| compound | symmetry | system | method | result | experiment |
|---|---|---|---|---|---|
| α-CsCl | Pm-3m | (001) in-plane biaxial strain of -0.75% | CHGNet 0.3.0 (machine-learned potential) | volume 37.3 Å³/atom | unstrained CsCl (Pm-3m): volume 34.84 Å³/atom (diffraction) |
| ReMo3S5Se3 | P3m1 | - | optB88-vdW | computed band gap 0.00 eV | - |
| Al4NiCoRu2 | Cmmm | (001) in-plane biaxial strain of -1% | SCAN | density of states within about 0.2 eV of the Fermi level 0.427 states/eV per atom | - |
| Au2PTe3I2 | Pm | -1% biaxial strain in the (001) plane | GGA-PBE | longest distance from Te to its first shell of neighbours 2.839 Å; strain normal to the (001) plane 1.231 % | - |